Computed values

HfIrCu2 [P4/mmm] was studied in r²SCAN, where its E_form equals -0.34 eV atom⁻¹. Within PBEsol, BaCa3Se4 [Pm-3m] is found to have an E_form of -1.96 eV atom⁻¹. ZrSnO4 [Cmmm] was studied in PBEsol (remark: without LO-TO splitting), where its maximum zone-center phonon frequency (no LO-TO splitting) equals 744 1/cm. Within r2SCAN+D4, NaH3N3C3O3Cl [R3m] (under biaxial strain of -1.5% in the (0001) plane) is found to have a cell volume per atom of 12.9 Å3/atom. Within PBEsol+D3(BJ), MgZnGe2As4 [I-4] is found to have an E_form of -0.10 eV atom⁻¹. Within PET-OMat-S (machine-learned potential), ZnSe (zinc monoselenide) [R3m] (under biaxial strain of +1% in the (0001) plane) is found to have a lowest optical-branch frequency at the BZ center (negative for an imaginary mode) of 43.79 1/cm. Within TPSS, Ti2Pt2GeSi [P-4m2] is found to have a directionally averaged hole effective mass (harmonic mean) of 0.704 mₑ. MoRh5 [P-62m] was studied in HSE06, where its E_form equals -0.20 eV atom⁻¹. Within LAK, La2Pd2GeAs [P-6m2] is found to have a DOS near EF (about ±0.2 eV) of 0.496 states/eV per atom. Ag2ZnGeTe4 [I-4] ([100], [001] shear strain component = +2.4%) was studied in r²SCAN, where its calculated direct band gap equals 0.390 eV. K2AuBi [Cmcm] was studied in LDA, where its calculated direct band gap equals 0.970 eV. Within WC, Ti2Au2C [R-3m] is found to have a DOS near EF (about ±0.2 eV) of 0.461 states/eV per atom. Sr3CaS4 [P4/mmm] was studied in r²SCAN, where its directionally averaged hole effective mass (harmonic mean) equals 0.557 mₑ. Within PBEsol, Au5Si [P-62m] is found to have a cell volume per atom of 16.7 Å3/atom. Within HSE06, InAl3N2Sb2 [R3m] is found to have an E_form of -0.07 eV atom⁻¹. Li3N (trilithium nitride) [Pm-3m] (uniaxial strain ε = -1% along [001]) was studied in vdW-DF-cx, where its calculated direct band gap equals 1.490 eV. Within PET-OMAD-S (machine-learned potential), In2BiSbTe4 [P2/m] is found to have a compression modulus of 39 GPa. Within HSE06, MgHfPd2 [P4/mmm] is found to have a calculated band gap Eg of 0.00 eV. Within HSE06, ScGa2AlN4 [P2/m] is found to have a calculated direct band gap of 3.395 eV. Na4AuIBrCl [P2/m] was studied in HSE06 (remark: doubtful: it includes the strain energy of another functional's geometry), where its Na4AuBr2Cl–Na4AuI2Cl mixing energy (P2/m endmembers as reference) equals -2.534 meV atom⁻¹. TiNbRu3Ga [Amm2] (uniaxial strain ε = +3% along [001]) was studied in r²SCAN, where its lattice constant a equals 3.100 angstrom, its unit-cell edge length b equals 4.264 angstrom, its cell parameter along the c axis equals 13.38 angstrom, its ρ_calc equals 9.644 g/cm³, its avg. NN distance rNN equals 2.637 angstrom and its shortest center-to-vertex distance in the Nb coordination polyhedron equals 2.637 angstrom. Within PBEsol, LiAgPb2I6 [R3] (at 4 GPa) is found to have a cell volume per atom of 31.6 Å3/atom. Rb2SrCdCl6 [Fm-3m] was studied in HSE06+BSE, where its lowest direct exciton binding energy equals 0.925 eV and its index of refraction n at a wavelength of 589 nm accounting for electron-hole attraction equals 1.790. Within LDA, LaSeF [P-6m2] is found to have a calculated band gap Eg of 1.22 eV. As measured, LaSeF (P4/nmm) has a band gap of 2.3 eV (powder, diffuse reflectance). Within r²SCAN, CdZn4Se2Te3 [R3m] (fixed CdZn4S2Te3 cell) (remark: without LO-TO splitting) is found to have a maximum zone-center phonon frequency (no LO-TO splitting) of 244 1/cm. Within PBEsol+D3(BJ), NaBC [P-6m2] is found to have a lowest optical-branch frequency at the BZ center (negative for an imaginary mode) of 236.1 1/cm. Within r²SCAN, Ag4Ge2Te5S [Cm] is found to have a nearest-neighbor distance averaged over S atoms of 2.336 angstrom and a nearest-neighbor distance averaged over Te atoms of 2.580 angstrom. In4AsPSb2 [Cm] was studied in r²SCAN, where its shortest center-to-vertex distance in the P coordination polyhedron equals 2.572 angstrom and its distance from phosphorus to the furthest atom in its first coordination sphere equals 2.626 angstrom. Na2CaSbH [P4/mmm] was studied in PBEsol, where its E_form equals -0.58 eV atom⁻¹. Within LDA, β-mercury(II) sulfide is found to have a cell volume per atom of 24.7 Å3/atom. Experimentally, it has a volume of 25.05 Å³/atom (diffraction). MgGaAsO [Pca21] was studied in r²SCAN, where its static εr equals 12.2. Within PBEsol, ZnCd2HgSe4 [Pmm2] (remark: doubtful: the gap is so narrow that the bands may be crossed or inverted) is found to have a calculated band gap Eg of 0.14 eV.